Task: estimate the rev-vdW-DF2 result for a (001)-oriented surface of monoclinic Cu2 Te3 (C2/m).
Answer: surface formation energy 0.37 J/m^2

Q: What does DFT (r2SCAN) give for the Heᵢ defect in rhombohedral Ca1 Hf2 N2 (R3̄m)?
A: The He binding energy (one added atom) is -1.40 eV, the relaxation volume Ω_rel of an interstitial helium atom is 3.0 Å³ and the ΔM_tot of the cell on adding one He atom is 0.94 Bohr magnetons.

Task: estimate the DFT (r2SCAN) result for a (001)-oriented surface of tetragonal B3 Cr5 (I4/mcm) (non-spin-polarized).
Answer: surface formation energy 3.61 J/m^2

Q: What does DFT (r2SCAN) give for the (10-11) surface of CuAuGa (P-62m) (slab: large)?
A: The r2SCAN-calculated adsorption energy E_ads for CO is -0.69 eV.

Q: What does r2SCAN+rVV10, against HSE06's band edges give for the Hᵢ defect in tetragonal Al1 Cu1 Hg1 Te4 Zn1 (I4̄)?
A: The trap depth of the deepest defect level, relative to the nearest band edge is 0.74 eV, the defect donor level below the conduction band edge is 0.75 eV, the acceptor level position above Ev is 0.74 eV and the defect formation energy of interstitial hydrogen in the +1 charge state for EF at the top of the valence band is 1.16 eV.

Q: What does hybrid DFT (HSE06) give for Zn15PdTe15 (Pmm2)?
A: The calculated SOC-corrected band gap is 1.27 eV.

Task: estimate the DFT (r2SCAN) result for Y2CoSi (P63/mmc).
Answer: shear elastic modulus 23 GPa and Young's modulus (Y) 61 GPa

Q: What does DFT (r2SCAN) give for a (001)-oriented surface of monoclinic As4 C16 Zr19 (C2/m)?
A: The surface formation energy is 1.92 J/m^2.

Task: estimate the HSE06+D3 result for orthorhombic Au1 Ga1 S2 (Ibam).
Answer: net magnetization 0.00 μ_B/atom

Experimentally, BaMnO3 (P63/mmc) has an ordered moment of 1.31 μB (for Mn, 1.7 K, neutron powder diffraction).
Task: estimate the r2SCAN+U result for 2H-BaMnO₃ (P6₃/mmc).
Answer: site magnetic moment (max.) 2.54 Bohr magnetons, spontaneous magnetization 0.00 T and energy advantage of parallel spin alignment over the best alternative arrangement -106 meV per magnetic atom

Task: estimate the DFT (r2SCAN) result for a (211)-oriented surface of tetragonal Ba1 Mn4 O8 (I4/m).
Answer: surface formation energy 0.88 J/m^2

Q: What does DFT (r2SCAN) give for the (221) surface of Mg3Pt (Pm-3m)?
A: The surface formation energy is 0.87 J/m^2.

Q: What does r2SCAN+rVV10 give for orthorhombic F4 K2 O1 Te1 (Cmcm)?
A: The crystal density is 3.68 g/cc, the signed distance to the hull of all other phases (positive above) is 10 meV/atom and the crystal binding energy relative to isolated atoms is 3.83 eV/atom.

Task: estimate the DFT (r2SCAN) result for monoclinic Ba8 Bi1 O64 Se8 V15 (Pm).
Answer: crystal density 4.49 g/cc, signed distance to the hull of all other phases (positive above) 28 meV/atom and crystal binding energy relative to isolated atoms 5.28 eV/atom

Measurements on TaB2 (P6/mmm) find a volume of 8.81 Å³/atom (diffraction).
Task: estimate the r2SCAN+rVV10 result for AlB2-type TaB₂.
Answer: V/N 9.1 A^3/atom

Task: estimate the DFT (r2SCAN) result for tetragonal Be1 Mn8 Pt7 (I4/mmm).
Answer: net magnetization 0.00 μ_B/atom

Task: estimate the DFT (r2SCAN) result for a (110)-oriented surface of cubic Co2 Ga1 Hf1 (Fm3̄m).
Answer: surface formation energy 2.17 J/m^2

Q: What does DFT (r2SCAN) give for hexagonal Al1 Nb1 Ni6 (P6₃/mmc)?
A: The crystal density is 8.51 g/cc, the signed distance to the hull of all other phases (positive above) is 61 meV/atom, the crystal binding energy relative to isolated atoms is 5.05 eV/atom and the N(EF) is 0.16 per eV per atom.

Task: estimate the DFT (r2SCAN) result for monoclinic Cr6 La1 Lu3 O24 (C2).
Answer: V/N 14.0 A^3/atom

Q: What does r2SCAN+rVV10 give for a (112̄)-oriented surface of monoclinic Cd8 Sb2 Te5 (C2/c) (remark: perhaps lowered by a distortion)?
A: The surface formation energy is 0.46 J/m^2.

Task: estimate the DFT (r2SCAN) result for orthorhombic As8 Cu1 Ni3 O16 (C222).
Answer: site magnetic moment (max.) 1.65 Bohr magnetons, spontaneous magnetization 0.03 T and energy advantage of parallel spin alignment over the best alternative arrangement -9 meV per magnetic atom

Q: What does the study of a defect (r2SCAN+rVV10, against HSE06's band edges) give for the Ni_Cu defect in tetragonal Al2 Cu1 Li1 Te4 (I4̄)?
A: The E_form (mid-gap Fermi level, growth conditions favoring the defect) is 0.78 eV.

Q: What does DFT (r2SCAN) give for KSc2PaS4 (R-3m)?
A: The formation enthalpy is -1.97 eV/atom.

Q: What does DFT (r2SCAN) give for monoclinic Be2 Cd1 Mg1 S4 (P2₁)?
A: The crystal density is 3.15 g/cc, the signed distance to the hull of all other phases (positive above) is 43 meV/atom and the crystal binding energy relative to isolated atoms is 3.96 eV/atom.